triclinic Li5Mn3O10Ti2 (space group P-1) by r2SCAN+U -> largest site-resolved magnetic moment 4.11 Bohr magnetons, Js 0.00 T, energy change from FM to the most stable non-FM ordering -33 meV per magnetic atom
Mo2Ni3Si Laves phase by DFT (r2SCAN) -> G-modulus 141 GPa, modulus of elasticity 359 GPa
hexagonal Ca2Li3N3Ni3 (space group P-62m) by DFT (r2SCAN) -> formation energy -0.53 eV per atom
triclinic Bi2Cl7Li (space group P-1) by AMSET (on r2SCAN's bands) -> electron mobility (μe) of the cell's absorber 1.2 cm² V⁻¹ s⁻¹, hole mobility μp in the solar cell 1.6 cm² V⁻¹ s⁻¹
Cs2LiSb (space group Cmcm) by r2SCAN+rVV10 -> calculated bandgap 1.38 eV
oP10-B4Cr by DFT (r2SCAN) -> net spin moment 0.00 μB/atom
monoclinic SnTi4(010) (space group P21/m) by DFT (r2SCAN) -> work function Φ 4.14 eV
cubic PtSSn (space group P213) by hybrid DFT (HSE06) -> V/N 19.2 A^3/atom
monoclinic FeO5SbSr(100) (space group C2/c) by r2SCAN+U -> valence band maximum below the vacuum level 5.81 eV
monoclinic CoCrF6Rb (space group C2/m) by r2SCAN+U -> net spin moment 0.00 μB/atom
monoclinic CaCrLaO6V (space group Pc) by r2SCAN+rVV10 -> density 5.62 g/cc, signed distance to the hull of all other phases (positive above) 14 meV/atom, E_coh per atom 6.38 eV per atom
tetragonal B2GeMn5 (space group I4/mcm) by DFT (r2SCAN) -> compression modulus 126 GPa
rhombohedral SbSiTe3 (space group R-3) by an optimally tuned hybrid (PBE-based) -> tuned fraction of short-range exact exchange 21.6 %, spread of the WF selected for tuning 4.97 Å²
hexagonal CoSnZr (space group P-62m) by DFT (r2SCAN) -> compression modulus 141 GPa
ilmenite-type GeMgO3 by AFQMC on the volume (with the RPA's size correction) -> volume from auxiliary-field quantum Monte Carlo 9.71 A^3/atom, auxiliary-field quantum Monte Carlo correction to the volume 0.1 %, bulk modulus K calculated with AFQMC 188.7 GPa [expt.: volume = 9.67 Å³/atom (diffraction), bulk modulus = 195 GPa (ilmenite, diamond-anvil powder XRD)]
monoclinic HLiO5Si2 (space group C2/m) by hybrid DFT (HSE06) -> calculated bandgap 6.32 eV
tetragonal AgPt5Si (space group P4/mmm) by DFT (r2SCAN) -> density 16.87 g/cc, signed distance to the hull of all other phases (positive above) 52 meV/atom, E_coh per atom 5.45 eV per atom, electronic density of states at the Fermi level N(EF) 0.73 per eV per atom
orthorhombic AsCaLi (space group Pnma) by the RPA on formation and cohesion (on r2SCAN's orbitals) -> RPA cohesive energy 3.11 eV per atom
c-Si by r2SCAN+rVV10 -> V/N 20.1 A^3/atom [expt.: volume = 20.02 Å³/atom (298 K, diffraction)]
rhombohedral B2GeMgO6 (space group R-3) by hybrid DFT (HSE06) -> calculated bandgap 6.60 eV
antiperovskite CCo3Mg (space group Pm-3m) by DFT (r2SCAN) (remark: not an altermagnet) -> spin polarisation of the current along its most favourable direction 0.00 %, maximum altermagnetic splitting ΔE_max 0.00 eV, average altermagnetic spin splitting 0.000 eV
monoclinic Ag2GeIn2S6(11-1) (space group Cc) by DFT (r2SCAN) (remark: may be polar) -> γ_surf 0.38 J/m2
cubic Sb4Se8Si (space group F-43m) by r2SCAN+rVV10 -> compression modulus 37 GPa
tetragonal HgP4Si2Zn (space group I-4) by hybrid DFT (HSE06) -> formation energy -0.26 eV per atom
orthorhombic MnPt4 (space group Cmmm) by DFT (r2SCAN) -> V/N 15.0 A^3/atom
monoclinic BaP3Pt2 (space group P21/c) by derived from G0W0 from HSE06 -> G0W0 correction to the HSE06 band gap 0.07 eV
ZnWO4 (space group P2/c) by DFT (r2SCAN) -> V/N 11.0 A^3/atom [expt.: volume = 11.07 Å³/atom (293 K, diffraction)]
trigonal O6SnV2(10-12) (space group P-31m) by DFT (r2SCAN) -> γ_surf 0.66 J/m2
cubic CuFe3 (space group Pm-3m) by PBEsol+DMFT at 600 K with a fixed double counting, paramagnetic -> band gap of the paramagnetic state from DMFT 0.0 eV, largest instantaneous local magnetic moment along one axis from DMFT 2.46 Bohr magnetons, largest dynamically screened local magnetic moment along a single axis in the paramagnetic phase (DMFT) 1.96 Bohr magnetons
orthorhombic AsBiCa2O6 (space group Cmc21) by r2SCAN+rVV10 -> net spin moment 0.00 μB/atom
V2O3 (space group C2/c) by G0W0 from HSE06 -> spin-conserving Eg^dir (G0W0/HSE06) 2.32 eV, spin splitting of the conduction band edge (HSE06+G0W0) 0.00 eV, bandgap from single-shot GW on top of HSE06 2.25 eV, VBM exchange splitting ΔEex (G₀W₀/HSE06) 0.00 eV [expt.: band gap = 0.6 eV (at an unstated temperature)]
SrMg5P4 (space group P-3m1) by r2SCAN+rVV10 -> V/N 21.1 A^3/atom